First-principles data

According to LDA, Cd₂HgS₂Se (space group Cm) has a cell volume per atom of 26 Å³/atom.

At the PBEsol+SOC level, CsLi₂N (space group P1) shows a cell volume per atom of 20 Å³/atom.

According to rev-vdW-DF2, Ag₂GeTe₂S (space group Cmc2₁) has a cell volume per atom of 29 Å³/atom.

At the r2SCAN+D4 level, Zn₄SSe₂Te (space group P4̄m2) shows a cell volume per atom of 23 Å³/atom.

At the optB88-vdW level, Ag₂CdPbS₂Se₂ (space group Fmm2) shows a cell volume per atom of 28 Å³/atom.

According to HSE06+D3(BJ), Pt₃TeS₅ (space group Cm) (uniaxial strain ∥ [010]: +3%) has a cell volume per atom of 18 Å³/atom.

According to PET-OMAD-S (machine-learned potential), In₃Ga₂B₂Bi₇ (space group R3m) has a cell volume per atom of 31 Å³/atom.

According to GGA-PBEsol, Ca₂Pt₃Sn (space group R3̄m) has a cell volume per atom of 20 Å³/atom.

At the r2SCAN+D3(BJ) level, gamma-TiCu (space group P4/nmm) (+1.5% biaxial strain in the (110) plane) shows a cell volume per atom of 14 Å³/atom. In experiments on unstrained TiCu (P4/nmm), the volume is 14.22 Å³/atom (diffraction).

According to MS2, RbMg₄Sb₃ (space group P4/mmm) has a cell volume per atom of 31 Å³/atom.

At the GGA-PBEsol level, MoPt2-type WPt₂ (uniaxial strain ∥ [100]: -2.25%) shows a cell volume per atom of 15 Å³/atom.

At the PET-OMat-S (machine-learned potential) level, HfPd₆Zn (space group P4/mmm) shows a cell volume per atom of 16 Å³/atom.